According to r²SCAN+D3(BJ), tetragonal Ca2H2BrI in P4mm, no. 99 has a volume per atom of 21 Å3/atom.

According to r²SCAN, tetragonal BaFe2C2 in I4/mmm, no. 139 ((001) in-plane biaxial strain of +3%) has a volume per atom of 14 Å3/atom.

At the PET-OMat-S (machine-learned potential) level, InAl2NSb2 in Cm shows a volume per atom of 24 Å3/atom.

At the r²SCAN level, chalcopyrite silver thioaluminate ((110) in-plane biaxial strain of +1.2%) shows a volume per atom of 21 Å3/atom. In experiments on unstrained AgAlS2 (I-42d), the volume is 20.80 Å³/atom (diffraction).

According to r²SCAN, Al3NAs2 in I-4m2 (+1.5% uniaxial strain along [110]) has a volume per atom of 18 Å3/atom.

At the PBEsol level, TaTi2InB in P4/mmm shows a volume per atom of 16 Å3/atom.

According to LDA, tetragonal Cs4TlI4Cl in I4, no. 79 (uniaxial [100] strain of +1.6%) has a volume per atom of 48 Å3/atom.

At the r²SCAN level, trigonal SnSi7 in P3m1, no. 156 ((0001) in-plane biaxial strain of +2.4%) shows a volume per atom of 23 Å3/atom.

According to rVV10, orthorhombic indium thiobromide in Pmn2_1, no. 31 has a volume per atom of 29 Å3/atom.

At the r²SCAN level, SrCaNBr in R-3m shows a volume per atom of 22 Å3/atom.

At the HSE06 level, trigonal LiInP in P-3m1, no. 164 shows a volume per atom of 21 Å3/atom.

At the rSCAN level, Y3CuAl5 in P-62m shows a volume per atom of 20 Å3/atom.

At the r²SCAN level, tetragonal Li2HgBr4 in I-42m, no. 121 (pressurized to 0.5 GPa) shows a volume per atom of 28 Å3/atom.

According to MS1, tetragonal TiCoAl in I4mm, no. 107 (uniaxial [001] strain of -1%) has a volume per atom of 13 Å3/atom.

According to PBEsol, TaCu3Al2 in P4/mmm has a volume per atom of 13 Å3/atom.

At the r²SCAN-L level, cubic dipotassium telluride in Fm-3m, no. 225 (uniaxial [001] strain of +3%) shows a volume per atom of 45 Å3/atom. In the lab, unstrained K2Te (Fm-3m) shows a volume of 45.15 Å³/atom (diffraction).